Benchmark for C7H10O4S2 (Cc)

Volume. Calculations give 10.02 Å³/atom with r2SCAN+rVV10. Experiment gives 10.67 Å³/atom (298 K, diffraction).